Crystal & Symmetry & experiment & Functional & Remark & Result \\
\hline
Cd1 O4 Zn3 & R3m, #160 & Cd1 O4 Zn3 (alloy, P63mc): band gap = 2.46 eV (film, near-band-edge luminescence) & r2SCAN+rVV10 & - & computed smallest direct gap 0.71 eV \\
In1 Li5 Te3 & Cmcm, #63 & - & DFT-HSE06 & - & computed smallest direct gap 0.58 eV; computed E$_{g}$^SOC 0.56 eV \\
K1 S2 Sc1 & R-3m, #166 & - & r2SCAN+rVV10 & - & computed smallest direct gap 2.84 eV \\
Br2 F1 Sm1 & R3m, #160 & - & DFT-HSE06 & 4f levels left out & computed smallest direct gap 4.95 eV; computed E$_{g}$^SOC 4.66 eV \\